Computed values

trigonal Fe7Mn3 (space group P3m1) / vdW-DF2 (remark: doubtful: the cells may be in different spin or electronic states, so their differences needn't come from the stated change) / cell volume per atom 11.0 Å^3/atom
Ge3Si4C3 (space group Cm) / PBEsol / cell volume per atom 14.1 Å^3/atom
monoclinic Cu4AlInS6 (space group Cm), uniaxial strain ε = -2% along [001] / CHGNet 0.3.0 (machine-learned potential) / cell volume per atom 19.2 Å^3/atom
tetragonal Co4Ga3Sn (space group P4/mmm), uniaxial strain ε = -0.75% along [100] / PBEsol / cell volume per atom 12.3 Å^3/atom
monoclinic Pb2BiTaO6 (space group C2/m), -1% (100) biaxial strain / PBEsol / cell volume per atom 14.7 Å^3/atom
trigonal Zn2SnTe3 (space group P-3m1) / LDA / cell volume per atom 24.1 Å^3/atom
rhombohedral HgGa4As4Se (space group R3m) / r2SCAN / cell volume per atom 23.9 Å^3/atom
triclinic C10H18Br2N4S2Sn (space group P-1), under 1 GPa / rVV10 / cell volume per atom 10.5 Å^3/atom; vs experiment: C10H18Br2N4S2Sn (P-1) at ambient pressure: volume 11.75 Å³/atom (293 K, diffraction)